Computed values

We ran DFT (r2SCAN) on Sc2AlN3 (space group Immm) (at 5 GPa) and found that its calculated Eg (direct) is 2.000 eV.

We ran DFT (r2SCAN) on full-Heusler Fe2TiGe (space group Fm-3m) (fixed TiFe2Si cell) and found that its calculated Eg (direct) is 0.587 eV.

We ran DFT-PBEsol on AlSbO4 (space group P3121) (on the lattice of AlAsO4) and found that its calculated Eg (direct) is 2.633 eV.

When MgPbSnS3 (space group P3m1) is calculated with HSEsol, the calculated Eg (direct) is 0.882 eV.

We ran hybrid DFT (HSE06) on HfSiO4 (space group I41/amd) (-1% uniaxial strain along [110]) and found that its calculated Eg (direct) is 7.653 eV.

When MoSrO4 (space group R-3m) is calculated with hybrid DFT (HSE06), the calculated Eg (direct) is 2.468 eV.

We ran DFT-PBEsol on ordered Cs0.5Rb0.5AlS2 (space group C2) (uniaxial strain ∥ [010]: -3%) and found that its calculated Eg (direct) is 3.380 eV.

We ran r2SCANh on ordered Sc0.5In0.5N (space group R3m) and found that its calculated Eg (direct) is 2.283 eV.

When CaO2 (space group C2/c) is calculated with GW (G₀W₀@r2SCAN), the calculated Eg (direct) is 6.280 eV.

We ran DFT (r2SCAN) on SnCa2Se2S (space group Imm2) (under biaxial strain of +0.75% in the (001) plane) and found that its calculated Eg (direct) is 1.582 eV.

When ordered Mg0.5Zn0.5O (space group P-4m2) is calculated with PBEsol+D3(BJ), the calculated Eg (direct) is 1.668 eV. When Mg0.5Zn0.5O (alloy, P63mc) is measured, the band gap is 4.5 eV (film).

When CO2 (space group P42/mnm) is calculated with DFT (LDA), the calculated Eg (direct) is 7.123 eV.

When InOF (space group P21/c) is calculated with DD-RSH-CAM+SOC, the calculated Eg (direct) is 4.307 eV.

We ran DFT (LDA) on HfPtO4 (space group I41md) and found that its calculated Eg (direct) is 0.998 eV.

When Li2O (space group P42/mnm) is calculated with DFT-PBEsol, the calculated Eg (direct) is 3.481 eV.

When ordered PbSe0.25Te0.75 (space group P4/mmm) is calculated with hybrid DFT (HSE06), the calculated Eg (direct) is 0.774 eV.

We ran hybrid DFT (HSE06) on BeCdGe2As4 (space group I-42m) and found that its calculated Eg (direct) is 0.308 eV.

We ran HISS on MgHg4Se2Te3 (space group R3m) and found that its calculated Eg (direct) is 0.186 eV.

When SnGe4Si (space group Imm2) (at 1.5 GPa) is calculated with GW (G₀W₀@r2SCAN), the calculated Eg (direct) is 0.748 eV.

We ran HLE17 on MgCd3S4 (space group P-43m) and found that its calculated Eg (direct) is 2.682 eV.

We ran hybrid DFT (HSE06) on Sr2CaPbTe4 (space group P2/m) (+1.5% uniaxial strain along [001]) and found that its calculated Eg (direct) is 2.803 eV, its total energy per atom referenced to zero strain is 1.182 meV per atom and its uniaxial stress σ (positive in tension) is 0.714 GPa.

When CaBiO3 (space group R3) (at 15 GPa) is calculated with HISS, the calculated Eg (direct) is 4.310 eV.

When MgMoN2 (space group P63/mmc) (+0.8% uniaxial strain along [11-20]) is calculated with GLLB-SC, the calculated Eg (direct) is 1.937 eV.

We ran sX-LDA on Ti2BiNaO6 (space group Imm2) (fixed NaBiHf2O6 cell) and found that its calculated Eg (direct) is 4.256 eV. Experiment gives unstrained Bi0.5Na0.5TiO3 (rhombohedral perovskite, R3c) a band gap of 3.07 eV (powder, UV-vis absorption).

When InS (space group P-6m2) (on the lattice of InSe) is calculated with DFT (LDA), the calculated Eg (direct) is 0.223 eV. In experiments on unstrained InS (Pnnm), the smallest direct gap is 2.44 eV (single crystal, 300 K, optical measurements).

When HgCd2SSe2 (space group P3m1) is calculated with hybrid DFT (HSE06), the calculated Eg (direct) is 0.865 eV and the reciprocal of the direction-averaged inverse hole effective mass is 0.201 m0.

When Zn3SSe2 (space group I-4m2) is calculated with hybrid DFT (HSE06), the calculated Eg (direct) is 2.664 eV.

When Cu2BaSiS4 (space group I-42m) (fixed SrCu2SiS4 cell) is calculated with rSCAN, the calculated Eg (direct) is 1.515 eV.

We ran hybrid DFT (HSE06) on CuSi2P3 (space group Imm2) (pressure: 9 GPa) and found that its calculated Eg (direct) is 0.154 eV.

When BiBr3 (space group C2/m) is calculated with LDA (VWN), the calculated Eg (direct) is 2.545 eV.

When ordered SnSe0.75Te0.25 (space group Cmmm) (fixed Pb4Se3Te cell) is calculated with TASK, the calculated Eg (direct) is 0.228 eV.

We ran LDA+U on chalcopyrite-type CuPN2 and found that its calculated Eg (direct) is 2.996 eV.